Computed values

Task: estimate the HSE06 result for Rb_Cs in Cs2PdCl4 (space group P4/mmm) (25% Rb doping).
Answer: theoretical maximum bandgap in the neighbourhood of the Fermi energy 3.401 eV and theoretical E_gap (HOMO-LUMO) 3.401 eV

As measured, MgGeN2 (Pna21) has a band gap of 4.28 eV (film, optical transmittance).
Q: What does HSE06 give for Bi_Ge in wurtzite-derived MgGeN2 (on 1 of 8 sublattice sites)?
A: The theoretical maximum bandgap in the neighbourhood of the Fermi energy is 1.677 eV, the theoretical E_gap (HOMO-LUMO) is 0.957 eV, the total spin moment m_s of the cell is 1 μ_B and the largest atomic spin magnetic moment is 0.245 μ_B.

Q: What does OFR2 give for ordered PbS0.25Se0.75 (space group P-1)?
A: The theoretical maximum bandgap in the neighbourhood of the Fermi energy is 0.536 eV and the theoretical E_gap (HOMO-LUMO) is 0.536 eV.

Q: What does HSE06 give for a neutral Al-on-Se antisite (site 2 of 2) in CaAl2Se4 (space group Cccm) (28-atom cell)?
A: The theoretical maximum bandgap in the neighbourhood of the Fermi energy is 1.292 eV, the theoretical E_gap (HOMO-LUMO) is 1.249 eV, the total spin moment m_s of the cell is 1 μ_B and the largest atomic spin magnetic moment is 0.212 μ_B.

In the lab, BAs (F-43m) shows a band gap of 1.83 eV (zincblende, single crystal, UV-Vis transmission).
Q: What does HSE06 give for cubic BAs (space group F-43m)?
A: The theoretical maximum bandgap in the neighbourhood of the Fermi energy is 1.833 eV and the theoretical E_gap (HOMO-LUMO) is 1.833 eV.

Q: What does HSE06 give for a neutral Ga vacancy in InGa6AlN8 (space group F-43m) (32-atom cell)?
A: The theoretical maximum bandgap in the neighbourhood of the Fermi energy is 0.760 eV, the theoretical E_gap (HOMO-LUMO) is 0.746 eV, the total spin moment m_s of the cell is 1 μ_B and the largest atomic spin magnetic moment is 0.545 μ_B.

Task: estimate the r2SCAN+rVV10 result for Sr2PtH6 (space group Cmce).
Answer: theoretical maximum bandgap in the neighbourhood of the Fermi energy 1.445 eV and theoretical E_gap (HOMO-LUMO) 1.445 eV

Q: What does HSE06 give for K2LiSb (space group Cmcm)?
A: The theoretical maximum bandgap in the neighbourhood of the Fermi energy is 1.369 eV and the theoretical E_gap (HOMO-LUMO) is 1.369 eV.

Q: What does HSE06 give for Ga6Al2P2SiSb5 (space group P1) (close pair)?
A: The theoretical maximum bandgap in the neighbourhood of the Fermi energy is 0.508 eV and the theoretical E_gap (HOMO-LUMO) is 0.000 eV.

Task: estimate the HSE06 result for Cl_F in cubic perovskite CsSrF3 (on 1 of 21 sublattice sites).
Answer: theoretical maximum bandgap in the neighbourhood of the Fermi energy 7.432 eV and theoretical E_gap (HOMO-LUMO) 7.432 eV

Q: What does r2SCAN+rVV10 give for As_Se (next to 1 Cu and 2 Ga) in CuInGa4Se8 (space group P-42m) (on 1 of 16 sublattice sites)?
A: The theoretical maximum bandgap in the neighbourhood of the Fermi energy is 0.252 eV and the theoretical E_gap (HOMO-LUMO) is 0.000 eV.

Task: estimate the HSE06 result for Au4Hf2ZrSn4 (space group I-42m).
Answer: theoretical maximum bandgap in the neighbourhood of the Fermi energy 0.613 eV and theoretical E_gap (HOMO-LUMO) 0.613 eV